DFT results

Task: estimate the PBE result for tetragonal Ti₂CN(110) (P4/mmm) (slab thickness = 10.7 Å).
Answer: mean NN distance 2.076 angstrom, distance between the top and bottom atomic planes of the slab 8.706 angstrom and minimum distance between any two atoms 1.995 angstrom

Task: estimate the PBE0@PBE result for the (10-10) surface of NaSrP (P-62m) (20.0 Å film).
Answer: ionisation energy 3.52 eV

Task: estimate the PBE+D3(BJ) result for trigonal In₂GaS₄ (indium gallium sulfide) (P3m1).
Answer: electronic DOS in a window of about ±0.4 eV centered on the Fermi energy 0.360 states/eV per atom

Task: estimate the PBE result for C replacing N (site 2 of 4) in alpha-trisilicon tetranitride (substitution level 1/16).
Answer: theoretical E_gap (HOMO-LUMO) 0.000 eV

Q: What does rev-vdW-DF2 give for GeBiSbTe4 (Pm)?
A: The atomic volume is 31.9 Å^3/atom.

Q: What does r2SCAN give for tetragonal intermetallic PdPb₂(101) (I4/mcm) (slab thickness = 6.7 Å)?
A: The work function φ is 3.99 eV.

Q: What does PBE give for a two-dimensional structure of monoclinic PtSiSe₂TeS (Cm) (2 layers thick) (remark: doubtful)?
A: The ionisation energy is 5.66 eV.

Task: estimate the PBEsol result for tetragonal intermetallic RuGa₃ (P4₂/mnm).
Answer: theoretical largest gap near EF 0.321 eV and theoretical E_gap (HOMO-LUMO) 0.321 eV

Task: estimate the r2SCAN+rVV10 result for a (010)-oriented surface of monoclinic Zr₃MoC₄ (zirconium molybdenum carbide) (C2/m) (slab thickness = 6.5 Å) (remark: doubtful: it includes the strain energy of another functional's geometry).
Answer: γ_surf 3.20 J m⁻²

Task: estimate the PBE result for a (100)-oriented surface of orthorhombic PbCdTe₂ (lead cadmium telluride) (Pmn2₁) (slab thickness = 4.6 Å).
Answer: ionisation energy 5.16 eV

Q: What does optB88-vdW give for a sheet of WVS4 (C2/m) (3 layers)?
A: The electronic DOS in a window of about ±0.2 eV centered on the Fermi energy is 0.504 states/eV per atom.

Task: estimate the HSE06@PBE result for a (101̄0)-oriented surface of trigonal KTlCl₂ (potassium thallium chloride) (P3̄m1) (slab thickness = 15.0 Å).
Answer: theoretical minimum direct band gap 4.617 eV

Q: What does LAK give for Sn substituting for In (site 2 of 3) in In6As5N (P31m) (1 in 18)?
A: The theoretical E_gap (HOMO-LUMO) is 0.000 eV.

Q: What does PBEsol give for a neutral W vacancy (site 1 of 2) in hexagonal tungsten mononitride (WN) (P6₃/mmc) (32-atom cell, W-rich growth conditions)?
A: The defect formation energy is -0.21 eV.

Task: estimate the PBEsol result for AuZnGa (P-62m).
Answer: theoretical bandgap energy 0.00 eV

Task: estimate the PBEsol result for monoclinic NiCuSe₂S₂(110) (P2/m) (slab thickness = 8.7 Å).
Answer: mean NN distance 2.263 angstrom, distance between the top and bottom atomic planes of the slab 7.139 angstrom and minimum distance between any two atoms 2.106 angstrom

Q: What does PET-MAD-S 1.6+D3(BJ) (machine-learned potential) give for orthorhombic Ca₂MgCdF₈ (calcium magnesium cadmium fluoride) (Pmm2)?
A: The E_f is -3.70 eV atom⁻¹.

Task: estimate the PBE result for rhombohedral ScInN₂ (scandium indium nitride) (R3̄m).
Answer: theoretical largest gap near EF 1.855 eV and theoretical E_gap (HOMO-LUMO) 1.855 eV

Task: estimate the PBEsol result for Sn replacing Al in trigonal GaAlAs₂ (gallium aluminum arsenide) (P3m1) (1-in-9 doping, with -0.8% equibiaxial strain parallel to (0001)).
Answer: a 3.979 angstrom, lattice constant c 6.690 angstrom, average distance from the impurity site to the 4 nearest atoms 2.606 angstrom and atomic volume change ΔΩ/Ω0 0.957 %

Task: estimate the PET-OMat-S (machine-learned potential) result for tetragonal Ta₂VC₃ (tantalum vanadium carbide) (I4/mmm).
Answer: lowest zone-centre optic mode frequency (negative when imaginary) 130.0 cm^-1

Task: estimate the r2SCAN result for orthorhombic intermetallic CoAuIn₂ (Cmmm) (remark: doubtful).
Answer: net magnetization 0.38 Bohr magnetons per atom

Q: What does r2SCAN+D3(BJ) give for Sc substituting for Mo in W3MoS8 (P-6m2) (1 in 4) (remark: doubtful: the moment doesn't fit the electron count, so bands are partly filled on this k-mesh)?
A: The theoretical E_gap (HOMO-LUMO) is 0.000 eV.

Task: estimate the MACE-MPA-0 (machine-learned potential) result for Ge replacing As in tetragonal Al₂AsSb (P4̄m2) (substitution level 1/8).
Answer: substitutional energy 1.22 eV

Task: estimate the PBE+D3(BJ) result for Bi replacing Te in trigonal platinum ditelluride (PtTe₂) (P3̄m1) (substitution level 1/18).
Answer: electronic DOS in a window of about ±0.4 eV centered on the Fermi energy 0.352 states/eV per atom

Experimentally, SrSi (Cmcm) has a = 4.83, b = 11.33, c = 4.04 Å (diffraction, on the paper's own axes) and a density of 3.47 g/cm³ (CrB type (CaSi isotype), single crystal, X-ray density).
Q: What does LDA give for orthorhombic strontium monosilicide (SrSi) (Cmcm)?
A: The a is 4.703 angstrom, the unit cell dimension b is 11.15 angstrom, the lattice constant c is 3.968 angstrom, the ρ_calc is 3.694 g/cc, the mean NN distance is 2.820 angstrom and the minimum distance between any two atoms is 2.448 angstrom.

Q: What does r2SCAN give for monoclinic intermetallic PdAuSn₆Bi₂(001) (P2) (slab thickness = 11.7 Å)?
A: The theoretical bandgap energy is 0.00 eV.

Q: What does PBEsol give for tetragonal Nb₅CN₄(110) (I4/m) (slab thickness = 14.8 Å)?
A: The γ_surf is 1.82 J m⁻².

Q: What does SevenNet-0 (machine-learned potential) give for orthorhombic BaSrCoNiO₅ (Pmmm)?
A: The atomic volume is 13.5 Å^3/atom.

Task: estimate the PBE result for hexagonal HfWN₂ (hafnium tungsten nitride) (P6̄m2).
Answer: E_f -0.76 eV atom⁻¹

Task: estimate the PBEsol result for Sc3InGa2N6 (P3m1) (remark: doubtful).
Answer: static relative permittivity 13.0

Task: estimate the LDA result for a (101̄0)-oriented surface of trigonal CoNi₂Si₆ (cobalt nickel silicide) (P3̄m1) (slab thickness = 13.1 Å).
Answer: work function φ 4.93 eV

Experiment gives Cs (Im-3m) a band gap of 0 eV (bcc, a metal, no gap).
Q: What does PBEsol give for cubic caesium (Cs) (Im3̄m)?
A: The theoretical bandgap energy is 0.00 eV.